We ran r2SCANh on P-site Sb in wurtzite-derived Zn$_2$PN$_3$ (doped with 8.33% antimony) (remark: doubtful: the cell isn't fully relaxed) and found that its computed maximum bandgap in the neighbourhood of the Fermi energy is 3.529 eV and its computed HOMO-LUMO energy gap ΔE$_{HL}$ is 3.529 eV. When undoped Zn2PN3 (Cmc21) is measured, the band gap is 3.7 eV (powder, diffuse reflectance).
We ran r2SCANh on SnSiGe$_2$ in Pmm2, No. 25 and found that its computed maximum bandgap in the neighbourhood of the Fermi energy is 0.420 eV and its computed HOMO-LUMO energy gap ΔE$_{HL}$ is 0.420 eV.
We ran r2SCAN meta-GGA on Mn-site Cu in MnSr$_2$Te$_2$F$_2$ in P$\bar{4}$m2, No. 115 (1 of 4 replaced) (remark: doubtful: the moment doesn't fit the electron count, so bands are partly filled on this k-mesh) and found that its computed maximum bandgap in the neighbourhood of the Fermi energy is 1.496 eV and its computed HOMO-LUMO energy gap ΔE$_{HL}$ is 0.000 eV.
When Co-site Ir in CoAgF$_4$ in Cmmm, No. 65 (1 of 4 replaced) is calculated with DFT-LDA (remark: not the ground state; doubtful: the moment doesn't fit the electron count, so bands are partly filled on this k-mesh), the computed maximum bandgap in the neighbourhood of the Fermi energy is 0.591 eV and the computed HOMO-LUMO energy gap ΔE$_{HL}$ is 0.000 eV.
We ran B1WC on neutral Sb on the Ga site in Al$_3$GaSb$_4$ in P3m1, No. 156 (simulation box of 32 atoms) and found that its computed maximum bandgap in the neighbourhood of the Fermi energy is 0.572 eV and its computed HOMO-LUMO energy gap ΔE$_{HL}$ is 0.572 eV.
When N-site As in Sc$_4$N$_2$Se$_3$ in C2/m, No. 12 (1 of 6 replaced) is calculated with HSE06 hybrid DFT, the computed maximum bandgap in the neighbourhood of the Fermi energy is 1.645 eV and the computed HOMO-LUMO energy gap ΔE$_{HL}$ is 1.645 eV.
When gamma-Ni$_2$SiO$_4$ is calculated with TASK, the computed maximum bandgap in the neighbourhood of the Fermi energy is 2.365 eV and the computed HOMO-LUMO energy gap ΔE$_{HL}$ is 2.365 eV.
We ran r2SCAN meta-GGA on P substituting for Sb (site 3 of 3) in GaAl5As3Sb3 in Pmm2 (1 in 6) and found that its computed maximum bandgap in the neighbourhood of the Fermi energy is 1.157 eV and its computed HOMO-LUMO energy gap ΔE$_{HL}$ is 1.157 eV.
When Br-site Se in YClBr$_2$ in C2/m, No. 12 (1 of 16 replaced) is calculated with HSE06+D3(BJ), the computed maximum bandgap in the neighbourhood of the Fermi energy is 2.397 eV, the computed HOMO-LUMO energy gap ΔE$_{HL}$ is 2.064 eV, the total spin magnetic moment of the cell is 1 μB and the largest on-site spin moment is 0.702 μB.
We ran PBE0 on a neutral Cd vacancy (site 2 of 2) in CdO in Pmmn, No. 59 (simulation box of 24 atoms) (remark: doubtful: the moment doesn't fit the electron count, so bands are partly filled on this k-mesh) and found that its computed maximum bandgap in the neighbourhood of the Fermi energy is 0.433 eV, its computed HOMO-LUMO energy gap ΔE$_{HL}$ is 0.000 eV, its total spin magnetic moment of the cell is 1 μB and its largest on-site spin moment is 0.230 μB. In experiments on undoped CdO (Fm-3m), the optical gap is 2.1 eV (mostly optical values, may exceed electronic gap).
When Hf$_3$GeO$_8$ in P2/m, No. 10 is calculated with HSE06 hybrid DFT, the computed maximum bandgap in the neighbourhood of the Fermi energy is 4.329 eV and the computed HOMO-LUMO energy gap ΔE$_{HL}$ is 4.329 eV.
We ran RS-DDH on KLiPdCl6 in P312 and found that its computed maximum bandgap in the neighbourhood of the Fermi energy is 4.109 eV and its computed HOMO-LUMO energy gap ΔE$_{HL}$ is 4.109 eV.